Calculations on rock-salt CsH [Fm-3m] with rev-vdW-DF2 yield a lattice constant a of 6.310 Å. Experiment gives it a = 6.38 Å (NaCl type (B1)).

With LDA, we obtain for C14 ScFe2 a volume of 13 Å³ per atom. In experiments on ScFe2 (Fd-3m), the volume is 14.53 Å³/atom (diffraction).

With HSE, we obtain for BaSn2S5 [Pccn] (on the r2SCAN+rVV10 structure) a computed band gap of 2.5 eV. In the lab, BaSn2S5 (orthorhombic) shows a band gap of 2.35 eV (single crystal, approximate value).

Calculations on wolframite-type MgWO4 (on the r2SCAN structure) with G0W0@r2SCAN, plus r2SCAN's shift by spin-orbit coupling yield a computed least direct gap of 5.42 eV. In experiments on MgWO4 (P2/c), the band gap is 4.06 eV (wolframite, monoclinic).

Calculations on perovskite KNiF3 [Pm-3m] with RPBE yield a bulk modulus of 62 GPa. In experiments on it, the bulk modulus is 85 GPa (from the measured elastic constants of Rousseau et al. 1974).

Calculations on GdAgGe [P-62m] with vdW-DF2 yield a longitudinal speed of sound of 3.60 km/s, a transverse speed of sound of 2.02 km/s and a Debye temperature of 233 K.

With G0W0@HSE06, we obtain for CaZn2P2 [P-3m1, trigonal] (on the r2SCAN structure) a computed band gap of 1.9 eV.

Calculations on PtSe2 [P-3m1, trigonal] with r2SCAN+D4 (remark: without LO-TO splitting) yield a highest zone-center phonon of 229 cm⁻¹.

Calculations on CeRhIn5 [P4/mmm, tetragonal] with optB88-vdW yield a spin moment of Ce of 0.85 μB. Experimentally, CeRhIn5 (P4/mmm) has an ordered moment of 0.8 μB (for Ce, incommensurate helix, moments in a-b plane).

Calculations on Magnéli phase V5O9 [P-1, triclinic] with GGA-PBEsol yield a volume of 10 Å³ per atom. In the lab, it shows a volume of 9.99 Å³/atom (diffraction).

Calculations on Ca4LaO(BO3)3 [Cm, monoclinic] with LAK yield an isotropic shear modulus of 42.6 GPa, an isotropic Young's modulus of 113 GPa, an isotropic Poisson's ratio of 0.321, an elastic constant C11 of 164 GPa, an elastic constant C12 of 72.5 GPa and an elastic constant C13 of 84.2 GPa.

With LDA, we obtain for LiCa3OsO6 [R-3c, rhombohedral] a lattice constant a of 9.066 Å and a lattice constant c of 10.551 Å. Experimentally, it has a = 9.274, c = 10.78 Å (290 K, diffraction).

Calculations on paraelectric SbSI with RPBE (remark: it relaxed far from the starting structure) yield a formation energy of -0.3 eV per atom. As measured, SbSI (phase not stated) has a formation enthalpy of -0.367 eV/atom (vapour pressure measurement).

With GGA-PBEsol, we obtain for Cd4P2I3 [Pbca] a volume of 28 Å³ per atom. As measured, Cd4P2I3 (Pbca) has a volume of 28.83 Å³/atom (diffraction).

Calculations on SrMg3SiN4 [I4_1/a, tetragonal] with GGA-PBE yield a computed band gap of 2.4 eV. Measurements on it find an optical gap of 3.9 eV (tetragonal, UCr4C4-type).

Calculations on Ta4AlC3 [P63/mmc] with BEEF-vdW (remark: without LO-TO splitting) yield a highest zone-center phonon of 703 cm⁻¹. When Ta4AlC3 (P63/mmc) is measured, the highest zone-centre phonon is 685 cm⁻¹ (α, highest Raman-active mode, E1g, Raman spectroscopy).